DFT results

compound; space group; system; lab value; theory; remark; result
tetragonal ordered Hf0.5Zr0.5O2; P-4m2, No. 115; -; -; DFT (LDA); -; theoretical VBM–CBM gap 4.15 eV
face-centered cubic Mo; -; -; -; DFT-r2SCAN; -; "D(E) averaged from about 0.2 eV below to about 0.2 eV above EF 1.219 states/eV per atom; mean Fermi velocity ⟨vF⟩ 5.560 10⁵ m/s"
monoclinic ordered GaP0.75As0.25; Cm, No. 8; -3% uniaxial strain along [010]; -; SCAN; -; electron effective mass m* 0.19 m₀
tetragonal PbTiO3; P4mm; +1.6% uniaxial strain along [001]; "unstrained PbTiO3 (P4mm): electronic permittivity = 7 (300 K); unstrained PbTiO3 (tetragonal, P4mm): refractive index = 2.75 (at 589 nm)"; DFT-PBE; -; "lowest zone-centre optic mode frequency (negative when imaginary) 93.61 1/cm; one-third of the trace of the high-frequency dielectric tensor 6.069; directionally averaged long-wavelength refractive index 2.463; birefringence n∥ − n⊥ relative to the optic axis -0.055"
monoclinic Ti3VSi3Ge; Pm, No. 6; -; -; DFT-r2SCAN; -; D(E) averaged from about 0.2 eV below to about 0.2 eV above EF 0.579 states/eV per atom
orthorhombic Cr3GeO8; Pmmm, No. 47; on the lattice of Cr3SiO8; -; DFT (LDA); -; total magnetic moment per atom 0.50 μB/atom
LiTaS3; R3c; -; -; DFT-r2SCAN; -; cell volume per atom 19.2 Å3/atom
cubic TaO2; Pa-3, No. 205; on the lattice of RuO2; -; DFT-r2SCAN; -; D(E) averaged from about 0.4 eV below to about 0.4 eV above EF 0.558 states/eV per atom
trigonal Ag2PbGeO4; P-3m1, No. 164; at 2 GPa; -; DFT (LDA); -; D(E) averaged from about 0.2 eV below to about 0.2 eV above EF 0.365 states/eV per atom
LuAgSe2; P212121; -; -; mBJ; -; theoretical VBM–CBM gap 2.02 eV
10H-ZnS; P63mc; +2% biaxial strain in the (10-10) plane; -; SevenNet-0 (machine-learned potential); -; "elastic strain energy 6.136 meV per atom; mean in-plane stress σ∥ (positive = tensile) 2.389 GPa"
monoclinic TaVO5; Pm, No. 6; at 4.5 GPa; TaVO5 (Pnma) at ambient pressure: volume = 16.19 Å³/atom (diffraction); PET-MAD-S 1.6 (machine-learned potential); -; cell volume per atom 11.8 Å3/atom
FeAsS; P21/c; -1% biaxial strain in the (100) plane; unstrained FeAsS (P21/c): band gap = 0.78 eV; DFT-r2SCAN; -; theoretical VBM–CBM gap 0.90 eV
rhombohedral ordered Sn0.25Si0.25Ge0.5; R3m, No. 160; -; -; LAK; doubtful: it includes the strain energy of another functional's geometry; energy difference ΔE with respect to the P3m1 arrangement having 33% dissimilar-atom pairs 1.109 meV per atom
layered LiCoO2; -; +1.5% uniaxial strain along [0001]; unstrained LiCoO2 (R-3m): volume = 8.06 Å³/atom (diffraction); PET-OMAD-S (machine-learned potential); -; cell volume per atom 8.0 Å3/atom
rhombohedral NbWAl10; R-3, No. 148; -; -; PET-OMAD-S (machine-learned potential); -; lowest zone-centre optic mode frequency (negative when imaginary) 129.1 1/cm
trigonal ScGeBi3Se7; P3m1, No. 156; +1.8% shear strain between [0001] and [11-20]; -; HSEsol; -; theoretical VBM–CBM gap 1.06 eV
cubic Ru3RhAl4; Im-3m, No. 229; -; -; PET-OMat-S (machine-learned potential); -; cell volume per atom 13.5 Å3/atom
orthorhombic Ni2CuIn3; Cmmm, No. 65; -; -; PET-OMat-S (machine-learned potential); -; "Hill-averaged shear modulus GH 40.10 GPa; modulus of elasticity (Hill average) 105.1 GPa; νH 0.311; vL (polycrystal) 4.245 km/s; aggregate shear-wave velocity VS 2.225 km/s; Debye temperature from elastic constants 283.0 K"
β-Si3N4; -; started as P63; -; DFT-PBEsol; -; ΔE (vs. P31c phase) -0.57 meV per atom
trigonal HfNbN2; P3m1, No. 156; -; -; MACE-MPA-0 (machine-learned potential); doubtful: it relaxed to a cell whose proportions differ from the given one's by over 8%; cell volume per atom 13.7 Å3/atom
orthorhombic ordered Ca0.5Sr0.5SnO3; Pmm2, No. 25; -; -; DFT-PBE; -; cell volume per atom 13.8 Å3/atom
tetragonal ordered In0.5Al0.5P; P-4m2, No. 115; -0.8% biaxial strain in the (001) plane; -; PW91; -; lowest zone-centre optic mode frequency (negative when imaginary) 99.30 1/cm
In8Te3Se3S2; Pm; +1% biaxial strain in the (001) plane; -; r2SCAN+D3(BJ); -; theoretical direct band gap 0.530 eV